At the HSE06+D3 level, thallium(I) sulfide (Tl<sub>2</sub>S) (space group P6<sub>3</sub>/mmc) shows an average volume per atom of 29.2 Å3/atom. Experimentally, Tl2S (R3) has a volume of 28.91 Å³/atom (diffraction).
At the HSE06+D3 level, cesium tetrathiotungstate (Cs<sub>2</sub>WS<sub>4</sub>) (space group Pnma) shows an average volume per atom of 31.9 Å3/atom. Experimentally, it has a volume of 33.20 Å³/atom (170 K, diffraction).
At the r2SCAN level, Sr<sub>2</sub>CrGeO<sub>6</sub> (space group Fm-3m) shows an average volume per atom of 11.1 Å3/atom.
At the r2SCAN level, YbPtCu<sub>4</sub> (space group F-43m) shows an average volume per atom of 14.1 Å3/atom.
According to r2SCAN, Cs<sub>2</sub>Zr<sub>11</sub>Al<sub>3</sub>Sb<sub>2</sub> (space group I4/mmm) has an average volume per atom of 29.5 Å3/atom.
At the r2SCAN+U level, KCr<sub>2</sub>O<sub>4</sub> (space group P2<sub>1</sub>/m) shows an average volume per atom of 13.3 Å3/atom.
At the r2SCAN level, Bi<sub>12</sub>RuO<sub>20</sub> (space group R3) shows an average volume per atom of 16.4 Å3/atom.
According to r2SCAN, D03 Ni<sub>3</sub>Sn has an average volume per atom of 12.6 Å3/atom. Experiment gives Ni3Sn (Fm-3m) a volume of 13.37 Å³/atom (diffraction).
According to r2SCAN, BaPdAs (space group P2<sub>1</sub>3) has an average volume per atom of 26.0 Å3/atom.
At the r2SCAN level, CuGaCl<sub>4</sub> (space group I-4) shows an average volume per atom of 25.1 Å3/atom. When CuGaCl4 (P-42c) is measured, the volume is 24.90 Å³/atom (288 K, diffraction).
At the r2SCAN level, Cu2InAlSe2S2 (space group P1) shows an average volume per atom of 21.3 Å3/atom.
According to r2SCAN, ZnAl2GeN4 (space group I-42m) has an average volume per atom of 10.8 Å3/atom.
At the r2SCAN level, Sn<sub>4</sub>Os<sub>3</sub>O<sub>14</sub> (space group Pnnm) shows an average volume per atom of 11.5 Å3/atom.
According to r2SCAN+rVV10, Nb<sub>3</sub>MoTe<sub>6</sub>OF<sub>23</sub> (space group P1) has an average volume per atom of 17.7 Å3/atom.
At the r2SCAN level, CdS (space group Cmmm) shows an average volume per atom of 22.5 Å3/atom. When CdS (F-43m) is measured, the volume is 24.81 Å³/atom (diffraction).
According to r2SCAN+rVV10, Mg<sub>2</sub>TlSn<sub>2</sub>As<sub>5</sub> (space group P1) has an average volume per atom of 27.9 Å3/atom.